Calculated properties

lanthanum lutetium oxide (LaLuO3) (P3m1)
functional: PBE0@PBE
calculated widest DOS gap near the Fermi level E_F: 6.686 eV
calculated E_LUMO − E_HOMO: 6.686 eV
experiment: LaLuO3 (Pnma): optical gap 5.6 eV (at an unstated temperature, on a single crystal)

Mg8SiGe3 (Pm-3m), Ca substituting for Mg, 1 in 16
functional: HSE06@PBE
calculated widest DOS gap near the Fermi level E_F: 0.601 eV
calculated E_LUMO − E_HOMO: 0.601 eV

indium yttrium aluminum nitride (InYAl2N4) (P3m1), neutral In monovacancy, calculated in a cell of 32 atoms
functional: B3LYP
remark: doubtful
calculated widest DOS gap near the Fermi level E_F: 1.371 eV

LiYNCl (R3m), neutral N monovacancy, calculated in a cell of 28 atoms
functional: PBE0@PBE
calculated widest DOS gap near the Fermi level E_F: 1.965 eV
calculated E_LUMO − E_HOMO: 1.141 eV
net μ_spin per cell: 1 μ_B
maximum local spin moment: 0.080 μ_B

gallium aluminum phosphide (GaAl6P7) (Cm), Al-site Hg (site 3 of 6), 1 of 18 replaced
functional: LDA
calculated widest DOS gap near the Fermi level E_F: 1.334 eV
calculated E_LUMO − E_HOMO: 0.000 eV

gallium aluminum nitride (GaAlN2) (Cm), Ga-site Zn (site 1 of 3), 1 of 9 replaced
functional: LDA
calculated widest DOS gap near the Fermi level E_F: 2.830 eV
calculated E_LUMO − E_HOMO: 0.000 eV

SnGe2SeTe2 (P3m1), neutral Ge monovacancy (next to 6 Te), calculated in a cell of 24 atoms
functional: LDA
calculated widest DOS gap near the Fermi level E_F: 0.516 eV
calculated E_LUMO − E_HOMO: 0.000 eV

Sn2Ge3Si3 (P1), neutral Ge-on-Si antisite (next to 3 Ge and 1 Sn), calculated in a cell of 32 atoms
functional: HSE06@PBE
calculated widest DOS gap near the Fermi level E_F: 0.694 eV
calculated E_LUMO − E_HOMO: 0.694 eV

Ge3Si3N8 (R3), neutral Ge monovacancy, calculated in a cell of 28 atoms
functional: PBEsol
calculated widest DOS gap near the Fermi level E_F: 2.333 eV
calculated E_LUMO − E_HOMO: 0.000 eV

KYF4 (R-3m)
functional: PBE
calculated widest DOS gap near the Fermi level E_F: 7.114 eV
calculated E_LUMO − E_HOMO: 7.114 eV

spinel Na2WO4, neutral W monovacancy, calculated in a cell of 56 atoms
functional: HSE06
calculated widest DOS gap near the Fermi level E_F: 3.352 eV
calculated E_LUMO − E_HOMO: 3.352 eV
net μ_spin per cell: 6 μ_B
maximum local spin moment: 1.282 μ_B

aluminum nitride (AlN) (I4/mmm), ε_biaxial = -2%, strain plane (001)
functional: HSE06+D3(BJ)
calculated widest DOS gap near the Fermi level E_F: 5.676 eV
calculated E_LUMO − E_HOMO: 5.676 eV
experiment: unstrained AlN (P63mc): band gap 6.0 eV (direct)

K5Cl3Br2 (R-3m), K-site Sr (site 3 of 3), 20% Sr substitution
functional: PBE+D2
remark: doubtful: the moment doesn't fit the electron count, so bands are partly filled on this k-mesh
calculated widest DOS gap near the Fermi level E_F: 3.491 eV
calculated E_LUMO − E_HOMO: 0.000 eV

I-AuBr (I41/amd)
functional: LDA
calculated widest DOS gap near the Fermi level E_F: 1.625 eV
calculated E_LUMO − E_HOMO: 1.625 eV

tungsten oxide (WO3) (P-42_1m), neutral Li interstitial, calculated in a cell of 32 atoms
functional: r²SCAN
calculated widest DOS gap near the Fermi level E_F: 0.998 eV
calculated E_LUMO − E_HOMO: 0.000 eV
experiment: undoped WO3 (P21/c): band gap 2.72 eV

HfSSe (P3m1), Se-site Cl (site 1 of 4), 8.33% Cl substitution
functional: HSE06
calculated widest DOS gap near the Fermi level E_F: 0.354 eV
calculated E_LUMO − E_HOMO: 0.000 eV